EAM (force field) predicts that Co2AgCu [#8] has a bulk modulus B of 140 GPa.
HSE06 hybrid DFT predicts that NaLi2Cu3Cl6 [#157] (remark: doubtful: it includes the strain energy of another functional's geometry) has an alloy formation enthalpy from the P3m1 parent compounds LiCuCl2 and NaCuCl2 of -7.194 meV/atom.
DFT (PBEsol) predicts that ordered Sc0.6Ga0.4N(100) [#12] (d_slab = 4.5 Å) has a vacuum work function of 3.7 eV.
DFT (PBEsol) predicts that monoclinic zirconia(001) (d_slab = 10.4 Å) has a valence band maximum below the vacuum level of 7.1 eV.
PBE+D3(BJ) gives ordered Hf0.5Zr0.5TaTe4 [#10] a unit-cell parameter a of 6.498 angstrom, a b lattice parameter of 3.744 angstrom, a lattice parameter c of 13.18 angstrom, a D_calc of 8.558 g/cm3, a mean NN distance of 2.829 angstrom and a β (conventional cell) of 90.14 °.
PBE+U predicts that CdCuAl4O8 [#216] has a V/N of 10 A^3/atom.
DFT (PBE) gives ordered In0.2Al0.8Sb [#160] (remark: doubtful) a static relative permittivity of 16.
vdW-DF-cx predicts that a two-dimensional (2D) nanosheet of 2H-WSSe (1 monolayer) (remark: doubtful) has a valence band maximum below the vacuum level of 5.2 eV.
DFT (PBE) predicts that Sn2CSi5 [Cm] has a V/N of 21 A^3/atom.
RPBE gives the (010) surface of AgAlO2 [Pna21] (10.3 Å film) (remark: doubtful: it includes the strain energy of another functional's geometry) a surface energy of 1.2 J/m^2.
DFT-LDA predicts that Na-site Hf in BaNaP6 [#8] (1 in every 4 substituted) has a DOS near EF (about ±0.4 eV) of 0.189 states/eV per atom.
DFT (PBEsol) predicts that PdSeS [#14] has a V/N of 20 A^3/atom.
DFT (PBE) gives a sheet of Sb2Te3 (under -0.5% of biaxial strain in its plane) a valence band maximum below the vacuum level of 4.8 eV.
PBE+D3(BJ) predicts that Zr3SSe5 [#8] has a mean interatomic distance between zirconium and its 6 nearest neighbouring atoms of 2.664 angstrom.
DFT (PBEsol) predicts that the neutral Mn vacancy (next to 4 Mn and 4 Si) in inverse Heusler Mn2RuSi [#216] (pure-element reservoirs, 32-atom supercell) (remark: doubtful) has an energy of formation of 1.8 eV.
PET-OMat-S (machine-learned potential) predicts that Zr-site Nb in ZrGa3 [#139] (1 in every 9 substituted) has a substitution energy of 0.9 eV.
DFT (PBE) gives NbTi3C4 [R-3m] a unit-cell parameter a of 3.096 angstrom and a lattice parameter c of 30.23 angstrom.
DFT (PBEsol) predicts that a neutral W-on-Ge antisite defect in W5Ge3 [#193] (supercell of 32 atoms) has a DOS near EF (about ±0.4 eV) of 0.646 states/eV per atom.
DFT (PBE) gives the (100) surface of SnSiO4 [P-421m] (6.8 Å film) a mean NN distance of 1.756 angstrom, a separation of the film's two opposite outermost atomic planes of 6.549 angstrom and a shortest interatomic contact of 1.651 angstrom.
SevenNet-l3i5 (machine-learned potential) predicts that TiW6 [#12] has a lowest zone-center optical phonon frequency (negative if imaginary) of 69.26 cm^-1.
DFT (PBEsol) gives a neutral H interstitial in zinc-blende GaP [F-43m] (32-atom cell) (remark: doubtful: the moment doesn't fit the electron count, so bands are partly filled on this k-mesh) a theoretical largest Eg near the Fermi energy of 1.015 eV and a theoretical electronic gap between occupied and empty levels of 0.000 eV. In the lab, undoped GaP (sphalerite, F-43m) shows a band gap of 2.24 eV (298 K).
DFT (PBE) gives ordered Na1.5Li1.5Bi(11-20) [#187] (d_slab = 10.4 Å) a surface energy of 0.3 J/m^2.
PW91 gives a neutral Ta vacancy (site 2 of 3) in TaSiC2 [P3m1] (36-atom cell) a DOS near EF (about ±0.4 eV) of 0.309 states/eV per atom.
MACE-MPA-0 (machine-learned potential) gives tetragonal NaNbO3 [P4/mbm] a V/N of 12 A^3/atom. When NaNbO3 (Pbcm) is measured, the volume is 11.88 Å³/atom (diffraction).